DFT results

Cd2GeSiAs4 (I-42m) by HSE06 -> formation energy from the elements -0.10 eV atom⁻¹
CdO (I4/m), +3.6% axial strain in the [100] direction by r²SCAN (remark: without LO-TO splitting) -> highest phonon wavenumber at q = 0 (without LO–TO splitting) 552 1/cm; vs expt.: unstrained CdO (rocksalt, Fm-3m): highest zone-centre phonon 262 cm⁻¹ (infrared measurements)
Ti4Al3 (I4/mmm) by MS0 -> density of states N(E) averaged over approximately EF ± 0.2 eV 1.020 states/eV per atom
BaNiO3 (P63mc), -1% biaxial strain in the (0001) plane by r²SCANh -> calculated E_gap 2.62 eV
LaY2LuO6 (P3m1), -1.5% biaxial strain in the (0001) plane by GGA-PBEsol -> softest optical mode frequency at q = 0 (negative if unstable) 66.95 1/cm, orientationally averaged electronic relative permittivity εr,∞ 4.660, n∞ (orientational average) 2.159, birefringence (ne − no) -0.046
Mg2Pd2Al (Immm) by GGA-PBEsol -> Debye temperature (elastic) 326.4 K
Cs2CN2 (C2/m) by GGA-PBEsol -> low-frequency dielectric constant 9.7
GeSi5 (I-4m2), under 1 GPa pressure by Tersoff (force field) -> volume per atom 20.2 Å³ per atom
In3Ga3Al2Sb8 (R3m) by PET-OMAD-S (machine-learned potential) -> formation energy from the elements -0.09 eV atom⁻¹
TiFeCoSi (F-43m), -0.75% (001) biaxial strain by r²SCAN -> density of states N(E) averaged over approximately EF ± 0.2 eV 0.407 states/eV per atom, mean Fermi velocity ⟨vF⟩ 2.727 10⁵ m/s, spin polarization near EF 99.76 %, highest spin moment of any atom 0.747 μB, strain energy 1.298 meV/atom, mean in-plane normal stress in the tension-positive convention -2.340 GPa
Y3AlIn2O9 (Cc) by r²SCAN -> largest normal-mode wavenumber at the simulation cell's Brillouin-zone center 686.8 1/cm, mixing energy relative to YInO3 and YAlO3 in the P63cm structure -7.597 meV/atom
Zr4PtNi (P4/mmm) by HSE06 -> volume per atom 19.2 Å³ per atom
Ti2GeO6 (P-31m) by rigid-ion Morse (force field) -> compression modulus 239 GPa
Mg4GeSiO8 (P3m1) by TASK -> hole effective mass mh* harmonically averaged over directions 4.185 m_0
CoPO4 (C2/m) by vdW-DF3-opt1 -> volume per atom 9.5 Å³ per atom
Hg2Mg2S3Se (Pmm2) by evGW0@r²SCAN -> calculated minimum direct band gap 2.047 eV
HfTaN2 (I4_1/amd) by HSE06 -> formation energy from the elements -1.33 eV atom⁻¹
ScNiCoIn (F-43m) by HSE06 -> density of states N(E) averaged over approximately EF ± 0.2 eV 0.336 states/eV per atom, spin polarization near EF 17.12 %, Hill-averaged shear modulus GH 69.73 GPa, Young's modulus (Voigt–Reuss–Hill average) 173.0 GPa, elastic modulus C11 180.0 GPa, elastic modulus C12 76.70 GPa
CaVNiSb2 (F222) by r²SCAN -> net magnetic moment μ 0.35 μB per atom
YHf2NbO8 (I-4) by r²SCAN+rVV10 -> calculated E_gap 3.82 eV
ZnPdP (F-43m) by rMS-RPBEl -> formation energy from the elements -0.17 eV atom⁻¹
ZrTiNi (P4/nmm) by r²SCAN-L -> volume per atom 16.6 Å³ per atom
Mo3S2Se4 (P-3m1) by rVV10 -> formation energy from the elements -0.48 eV atom⁻¹
Au2Ag3 (I4/mmm), at 3 GPa by PET-OMat-S (machine-learned potential) (remark: without LO-TO splitting) -> highest phonon wavenumber at q = 0 (without LO–TO splitting) 149 1/cm